PET-OMat-S (machine-learned potential) gives Ti3Pt3GeSi2 (P-62m) a cell volume per atom of 15 A^3/atom.
DFT (PBE) gives InNbO4 (Cmmm) (+1.2% biaxial strain in the (010) plane) a cell volume per atom of 13 A^3/atom. As measured, unstrained InNbO4 (P2/c) has a volume of 11.96 Å³/atom (diffraction).
DFT-LDA predicts that Ti6InPb (P-6m2) has a cell volume per atom of 17 A^3/atom.
DFT (PBEsol) predicts that Ca3NAs (Pnma) (+0.5% biaxial strain in the (010) plane) has a cell volume per atom of 21 A^3/atom. When unstrained Ca3NAs (Pnma) is measured, the volume is 21.54 Å³/atom (diffraction).
DFT (PBE) gives YGa2N3 (P3m1) a cell volume per atom of 14 A^3/atom.
DFT (PBE) predicts that Ga3Al4PAs6 (Cm) (-2% biaxial strain in the (100) plane) has a cell volume per atom of 23 A^3/atom.
PW91 predicts that AgScSe2 (P4/mmm) has a cell volume per atom of 21 A^3/atom.
Tersoff (force field) predicts that c-Si (at 1.5 GPa) has a cell volume per atom of 20 A^3/atom. Measurements on Si (Fd-3m) at ambient pressure find a volume of 20.02 Å³/atom (diffraction).